Computed values

[r²SCAN+SOC] alpha-Sn (Fd-3m), +2% biaxial strain in the (111) plane: DOS near E_F (about ±0.2 eV) = 0.053 states/eV per atom
[HSE12s] tetragonal LaFeGe (I41md, No. 109) (remark: not the ground state): DOS near E_F (about ±0.2 eV) = 0.082 states/eV per atom, DOS spin polarization near E_F = 54.68 %, largest local magnetic moment (spin contribution) = 3.546 Bohr magnetons
[r2SCAN meta-GGA] orthorhombic VPt5 (Cmmm, No. 65): DOS near E_F (about ±0.2 eV) = 1.053 states/eV per atom, DOS spin polarization near E_F = 28.40 %, largest local magnetic moment (spin contribution) = 1.478 Bohr magnetons
[r2SCAN meta-GGA] orthorhombic TiNi5 (Cmmm, No. 65), -3% uniaxial strain along [001], other dimensions held: DOS near E_F (about ±0.2 eV) = 0.992 states/eV per atom, energy difference ΔE with respect to the unstrained lattice = 9.400 meV atom⁻¹, applied uniaxial stress (σ > 0 for tension) = -9.436 GPa
[MS0] tetragonal HfNi2Si2 (I4/mmm, No. 139): DOS near E_F (about ±0.2 eV) = 0.483 states/eV per atom
[DFT (PBEsol)] orthorhombic RhCuAl2 (Pmmm, No. 47), on the lattice of AgCuAl2: DOS near E_F (about ±0.2 eV) = 0.344 states/eV per atom, mean magnitude of the group velocity on the Fermi surface = 7.565 10⁵ m/s
[DFT (PBEsol)] tetragonal diiron phosphide (I4/mcm, No. 140): DOS near E_F (about ±0.2 eV) = 0.477 states/eV per atom, DOS spin polarization near E_F = -7.98 %, largest local magnetic moment (spin contribution) = 1.450 Bohr magnetons [measured: Fe2P (P-62m): ordered moment = 1.7 μB (single crystal, for Fe, 77 K, polarized neutron diffraction at liquid-nitrogen temperature)]
[SCAN+rVV10] NbMoRuC (P-6m2): DOS near E_F (about ±0.2 eV) = 0.555 states/eV per atom
[SCAN] hexagonal ruthenium monoboride (P-6m2, No. 187), -2% biaxial strain in the (10-10) plane: DOS near E_F (about ±0.2 eV) = 0.251 states/eV per atom, mean magnitude of the group velocity on the Fermi surface = 7.278 10⁵ m/s, energy difference ΔE with respect to the unstrained lattice = 19.67 meV atom⁻¹, mean biaxial stress (tension positive) = -16.23 GPa
[vdW-DF3-opt2] Zr2TiNb6 (Fmmm): DOS near E_F (about ±0.2 eV) = 1.616 states/eV per atom
[TASK] hexagonal MgY2N (P63/mmc, No. 194): DOS near E_F (about ±0.2 eV) = 0.926 states/eV per atom
[DFT (PBEsol)] tetragonal Co4Al3Sn (P4/mmm, No. 123), on the lattice of Co4Al3Ge: DOS near E_F (about ±0.2 eV) = 0.535 states/eV per atom, DOS spin polarization near E_F = 8.51 %, largest local magnetic moment (spin contribution) = 0.483 Bohr magnetons
[BLYP] MgCu3B (Pm-3m), on the lattice of MgNi3B: DOS near E_F (about ±0.2 eV) = 0.288 states/eV per atom
[BEEF-vdW] Bi3Sb2Se (P-3m1): DOS near E_F (about ±0.2 eV) = 0.688 states/eV per atom
[HSE06+D3(BJ)] trigonal Hf2TaSe3Te3 (P3m1, No. 156), -1.5% biaxial strain in the (0001) plane: DOS near E_F (about ±0.2 eV) = 0.345 states/eV per atom, energy difference ΔE with respect to the unstrained lattice = 4.665 meV atom⁻¹, mean biaxial stress (tension positive) = -2.119 GPa
[r²SCAN+SOC] RbTaF3 (Pm-3m), -0.75% biaxial strain in the (001) plane: DOS near E_F (about ±0.2 eV) = 0.999 states/eV per atom, energy difference ΔE with respect to the unstrained lattice = 0.723 meV atom⁻¹, mean biaxial stress (tension positive) = -1.089 GPa
[DFT (PBEsol)] YPtAuAg (I-4m2), +0.5% uniaxial strain along [001]: DOS near E_F (about ±0.2 eV) = 0.341 states/eV per atom, mean magnitude of the group velocity on the Fermi surface = 5.955 10⁵ m/s, energy difference ΔE with respect to the unstrained lattice = 0.130 meV atom⁻¹, applied uniaxial stress (σ > 0 for tension) = 0.594 GPa
[r2SCAN meta-GGA] monoclinic AlAgCu2 (P2/m, No. 10), on the lattice of NiAgCu2: DOS near E_F (about ±0.2 eV) = 0.269 states/eV per atom, mean magnitude of the group velocity on the Fermi surface = 9.507 10⁵ m/s, ħω_p (directional average) = 8.055 eV, (ρλ)_avg over directions = 8.606 10⁻¹⁶ Ω m²
[MS-PBEl] L12 CrNi3 (Pm-3m, No. 221), -2% uniaxial strain along [001]: DOS near E_F (about ±0.2 eV) = 0.926 states/eV per atom, mean magnitude of the group velocity on the Fermi surface = 2.159 10⁵ m/s, DOS spin polarization near E_F = 76.34 %, largest local magnetic moment (spin contribution) = 2.584 Bohr magnetons, energy difference ΔE with respect to the unstrained lattice = 2.703 meV atom⁻¹, applied uniaxial stress (σ > 0 for tension) = -3.748 GPa
[N12] hcp Ru (P63/mmc), +3% uniaxial strain along [0001]: DOS near E_F (about ±0.2 eV) = 0.874 states/eV per atom, mean magnitude of the group velocity on the Fermi surface = 6.168 10⁵ m/s, applied uniaxial stress (σ > 0 for tension) = 16.46 GPa
[DFT (PBEsol)] tetragonal Ta3Nb4 (I4/mmm, No. 139): DOS near E_F (about ±0.2 eV) = 1.472 states/eV per atom, polycrystalline shear modulus in the Voigt-Reuss-Hill approximation = 51.43 GPa, E_VRH = 141.7 GPa, single-crystal elastic constant C11 = 278.6 GPa, single-crystal elastic constant C12 = 150.3 GPa, single-crystal elastic constant C13 = 150.5 GPa
[DFT (PBEsol)] MoSi (Pm-3m): DOS near E_F (about ±0.2 eV) = 1.158 states/eV per atom, mean magnitude of the group velocity on the Fermi surface = 4.421 10⁵ m/s
[DFT (PBEsol)] Mg2HfZrAu4 (P4/mmm): DOS near E_F (about ±0.2 eV) = 0.489 states/eV per atom, polycrystalline shear modulus in the Voigt-Reuss-Hill approximation = 39.59 GPa, E_VRH = 108.0 GPa, single-crystal elastic constant C11 = 198.3 GPa, single-crystal elastic constant C12 = 80.73 GPa, single-crystal elastic constant C13 = 118.4 GPa
[HISS] orthorhombic MgPt2In (Cmcm, No. 63): DOS near E_F (about ±0.2 eV) = 0.196 states/eV per atom
[HSE06 hybrid DFT] Y3GaSe2 (Immm), +2% biaxial strain in the (001) plane, other dimensions held: DOS near E_F (about ±0.2 eV) = 0.170 states/eV per atom, energy difference ΔE with respect to the unstrained lattice = 9.793 meV atom⁻¹, mean biaxial stress (tension positive) = 3.072 GPa
[AM05] tetragonal MgPbSi2Sb4 (I-4, No. 82) (remark: doubtful: it relaxed to a cell whose proportions differ from the given one's by over 8%): DOS near E_F (about ±0.2 eV) = 0.159 states/eV per atom
[DFT-LDA] cubic SrTl (Pm-3m, No. 221), on the lattice of SrCd: DOS near E_F (about ±0.2 eV) = 0.552 states/eV per atom, mean magnitude of the group velocity on the Fermi surface = 7.558 10⁵ m/s
[optB88-vdW] SrAg2GaGe (Imm2): DOS near E_F (about ±0.2 eV) = 0.375 states/eV per atom
[DFT (PBEsol)] NbAsS (Immm): DOS near E_F (about ±0.2 eV) = 0.738 states/eV per atom
[DFT-LDA] Ni2InSb (P-6m2): DOS near E_F (about ±0.2 eV) = 0.526 states/eV per atom, mean magnitude of the group velocity on the Fermi surface = 6.506 10⁵ m/s
[GFN1-xTB (tight binding)] 3R-niobium disulfide, +1.5% shear strain between [11-20] and [1-100]: DOS near E_F (about ±0.2 eV) = 1.401 states/eV per atom, mean magnitude of the group velocity on the Fermi surface = 1.161 10⁵ m/s, energy difference ΔE with respect to the unstrained lattice = 0.375 meV atom⁻¹, σ_shear = 0.492 GPa
[WC+SOC] cubic Hf3ZrO (Pm-3m, No. 221): DOS near E_F (about ±0.2 eV) = 0.727 states/eV per atom